Computed values

Formula	Symmetry	System	experimental value	Method	Remark	Result
W2MoO9	Cmmm	+0.8% biaxial strain in the (100) plane	-	DFT (PBE)	doubtful: the gap is so narrow that the bands may be inverted	electron band mass 0.23 m_0
bct tin	I4/mmm	+2.4% (110) biaxial strain	-	DFT (PBEsol)	-	mean density of states in a window of roughly ±0.2 eV centred on EF 0.526 states/eV per atom; mean Fermi velocity ⟨vF⟩ 15.22 10⁵ m/s; average in-plane normal stress (+ tensile, − compressive) 1.010 GPa
SrCaVO₄	I4mm	-	-	DFT (PBE)	doubtful: it includes the strain energy of another functional's geometry	heat of formation -2.73 eV per atom
trigonal selenium	-	+0.5% (0001) biaxial strain	unstrained Se (P3121): volume = 26.10 Å³/atom (diffraction)	vdW-DF-cx	-	volume 25.5 Å³ per atom
w-aluminum nitride	-	+0.75% (0001) biaxial strain	unstrained AlN (P63mc): electronic permittivity = 4.6, refractive index = 2.15 (infrared)	r2SCAN+D3(BJ)	-	softest optical mode frequency at q = 0 (negative if unstable) 252.2 1/cm; average high-frequency dielectric constant 4.202; orientationally averaged refractive index in the long-wavelength limit 2.050; refractive index difference ne − no 0.044
SnSi₄Ge₅	I4̄	under uniaxial strain of +1.6% in the [001] direction	-	HSE06@PBE	-	calculated band gap 0.96 eV
TiMoCN	P3m1	-	-	PET-MAD-S 1.6 (machine-learned potential)	-	softest optical mode frequency at q = 0 (negative if unstable) 183.2 1/cm
In₂Mn₅C₃	R3̄m	-	-	DFT (PBE)	-	lattice parameter a 2.999 angstrom; c-axis length 45.91 angstrom
In₄Ga₃P₆As	Cm	-	-	PET-OMat-S (machine-learned potential)	-	volume 24.4 Å³ per atom
SrSnHfZrO₆	R3m	-	-	DFT (PBEsol)	-	calculated smallest direct gap 3.349 eV
CoPd	R3̄m	-	CoPd (phase not stated): saturation moment per atom = 1.16 μB	DFT (PBE)	-	magnetization M 1.07 μ_B/atom
Hf₂TiCrN₄	P2/m	-	-	PET-OMat-S (machine-learned potential)	-	volume 10.5 Å³ per atom